According to GGA-PBEsol, Cd2ZnSe3 [I-4m2] (remark: doubtful) has a static ε<sub>r</sub> of 11.8.
At the r²SCAN level, the Ru-Cu compound RuCu [P-6m2] shows a ΔH<sub>f</sub> of 0.34 eV per atom.
At the PET-MAD-S 1.6 (machine-learned potential) level, Zr<sub>2</sub>As<sub>2</sub>S [P-3m1] (remark: doubtful: the cell is unstable against strain in DFT) shows a C<sub>11</sub> of 128.8 GPa, a C<sub>12</sub> of 28.10 GPa, a C<sub>13</sub> of 19.79 GPa, a C<sub>33</sub> of 76.15 GPa and a C<sub>44</sub> of -24.24 GPa.
At the PET-OMAD-S (machine-learned potential) level, hawleyite (CdS) (+2.4% isotropic strain within the (001) plane) shows a volume of 25.0 Å³/atom. When unstrained CdS (F-43m) is measured, the volume is 24.81 Å³/atom (diffraction).